DFT results

* Hf<sub>3</sub>TiO<sub>8</sub> (hafnium titanium oxide) (#121), at 12 GPa: DFT-PBE theoretical band-gap energy 3.45 eV
* SnSi<sub>3</sub>C<sub>4</sub> (#215), -1% biaxial strain in the (111) plane: GFN1-xTB (tight binding) theoretical band-gap energy 2.06 eV
* InAlSe<sub>3</sub> (indium aluminum selenide) (#148): DFT-PBE theoretical band-gap energy 0.21 eV
* CuPt-ordered Ga2PAs (R3m): PW91 theoretical band-gap energy 0.67 eV [measured: GaP0.5As0.5 (alloy, F-43m): band gap = 2.05 eV]
* rock-salt SrS (Fm-3m), at 6 GPa: HSE06@PBE theoretical band-gap energy 3.35 eV [measured: SrS (Fm-3m) at ambient pressure: band gap = 4.1 eV (298 K)]
* Nb-Pt-Co compound Nb<sub>2</sub>Pt<sub>3</sub>Co<sub>3</sub> (#115): DFT (LDA) theoretical band-gap energy 0.00 eV
* Ti<sub>3</sub>ZrO<sub>8</sub> (titanium zirconium oxide) (#6): DFT-HSE06 theoretical band-gap energy 4.52 eV
* SnSSe, two-dimensional structure: revPBE theoretical band-gap energy 1.03 eV
* V<sub>5</sub>B<sub>2</sub>Si T2 phase, +1% uniaxial strain along [110]: vdW-DF-cx theoretical band-gap energy 0.00 eV
* Ba-Mg-Bi compound BaMg<sub>2</sub>Bi<sub>2</sub> (#164), -1.2% uniaxial strain along [0001]: DFT-PBEsol theoretical band-gap energy 0.66 eV
* Pd<sub>3</sub>NiGe<sub>4</sub> (palladium nickel germanide) (#6), at 5 GPa: DFT-PBE theoretical band-gap energy 0.00 eV
* Pb<sub>2</sub>ZrSnO<sub>6</sub> (lead zirconium tin oxide) (#160): HSE06@PBE theoretical band-gap energy 4.46 eV
* 3R-WS2 (R3m), at 0.5 GPa: HSE06@PBE theoretical band-gap energy 1.30 eV [measured: WS2 (3R, R3m) at ambient pressure: optical gap = 2.07 eV]
* SbVAs2Cl2 (No. 187): DFT-PBE theoretical band-gap energy 0.00 eV
* Ta<sub>3</sub>TiB<sub>4</sub> (tantalum titanium boride) (#221), on the lattice of Ta3TiC4: rSCAN theoretical band-gap energy 0.00 eV
* Ga<sub>3</sub>Al<sub>3</sub>P<sub>2</sub>As<sub>4</sub> (#156), +2.25% shear strain between [1-100] and [0001]: DFT-PBEsol theoretical band-gap energy 0.98 eV
* Pb<sub>2</sub>SSe (#166): GW (G₀W₀@PBE) theoretical band-gap energy 0.82 eV [measured: PbS0.5Se0.5 (alloy, Fm-3m): band gap = 0.33 eV (300 K)]
* Th2CeO6 (Immm), +1.6% uniaxial strain along [001]: r²SCANh theoretical band-gap energy 2.99 eV
* GaAlN2 (P4/mmm): HSEsol theoretical band-gap energy 2.40 eV
* SnO (tin monoxide) (#225): PBE+U theoretical band-gap energy 0.00 eV [measured: SnO (P4/nmm): band gap = 0.7 eV]
* MoPI (P-6m2): rVV10 theoretical band-gap energy 0.00 eV
* Na<sub>2</sub>O (sodium oxide) (#224): DFT-r2SCAN theoretical band-gap energy 1.07 eV
* beta-silicon carbide: DFT-HSE06 theoretical band-gap energy 2.24 eV [measured: band gap = 2.2 eV (3C, 298 K)]
* PbSiAs<sub>2</sub> (#160), +0.75% biaxial strain in the (0001) plane: PBE+D3(BJ) theoretical band-gap energy 0.00 eV
* GeSi<sub>3</sub>O<sub>8</sub> (#12): PBE0 theoretical band-gap energy 6.92 eV
* InGaS<sub>3</sub> (indium gallium sulfide) (#12): r²SCAN+D4 theoretical band-gap energy 0.71 eV [measured: InGaS3 (P61): band gap = 2.73 eV (imaging spectroscopic ellipsometry)]
* MgCdTe<sub>2</sub> (magnesium cadmium telluride) (#166): DFT (LDA) theoretical band-gap energy 0.00 eV
* LiBO<sub>2</sub> (lithium metaborate) (#14), -2.25% uniaxial strain along [001], other dimensions held: DFT-PBEsol theoretical band-gap energy 5.64 eV [measured: unstrained LiBO2 (P21/c): optical gap = 7.56 eV (vacuum-UV transmission cutoff)]
* Ruddlesden-Popper barium orthostannate (#139), +3% biaxial strain in the (110) plane, other dimensions held: PBE0@PBE theoretical band-gap energy 4.67 eV
* Nb<sub>2</sub>Si (niobium silicide) (#225): DFT-PBE theoretical band-gap energy 0.00 eV
* MoCr<sub>2</sub>Si<sub>6</sub> (molybdenum chromium silicide) (#21): DFT-PBE theoretical band-gap energy 0.23 eV
* Ni-Al-Ga compound Ni<sub>7</sub>Al<sub>2</sub>Ga<sub>2</sub> (#187), -3% biaxial strain in the (0001) plane, other dimensions held: DFT-PBE theoretical band-gap energy 0.00 eV